First-principles data

We ran WC on GaAlP₂ in P4̄m2 (+1.5% [100] uniaxial strain) and found that its mean atomic volume is 20.5 Å³/atom.
When Hf2MnNi in P4/mmm is calculated with PBE, the mean atomic volume is 15.9 Å³/atom.
When InGaAlP₃ in P3m1 is calculated with GFN1-xTB (tight binding), the mean atomic volume is 23.2 Å³/atom.
When MoVN₂ in P6̄m2 is calculated with PET-MAD-S 1.6 (machine-learned potential), the mean atomic volume is 9.3 Å³/atom.
When YSb in P6₃/mmc is calculated with PET-OMat-S (machine-learned potential), the mean atomic volume is 30.9 Å³/atom. When YSb (Fm-3m) is measured, the volume is 29.28 Å³/atom (diffraction).
When RuCuAl₄ in I422 is calculated with PBE, the mean atomic volume is 15.5 Å³/atom.
We ran optB88-vdW on TiSSe in P3m1 and found that its mean atomic volume is 20.8 Å³/atom.
When Y₂HfGeO₇ in Cm is calculated with r2SCAN, the mean atomic volume is 12.4 Å³/atom.
When cubic LaAlO₃ in Pm3̄m (+1.6% isotropic strain within the (001) plane) is calculated with PBE, the mean atomic volume is 11.3 Å³/atom. Experimentally, unstrained LaAlO3 (Pm-3m) has a volume of 11.08 Å³/atom (diffraction).
When IrCo3Si4 in R3 is calculated with MACE-MPA-0 (machine-learned potential), the mean atomic volume is 11.5 Å³/atom.
We ran SevenNet-l3i5 (machine-learned potential) on Cd₂Zn₂S₃Se in P3m1 and found that its mean atomic volume is 24.0 Å³/atom.
We ran r2SCAN on Mg2SiO4 in P-3m1 (started as C2/m) and found that its mean atomic volume is 10.7 Å³/atom. Experimentally, Mg2SiO4 (Pnma) has a volume of 10.36 Å³/atom (295 K, diffraction).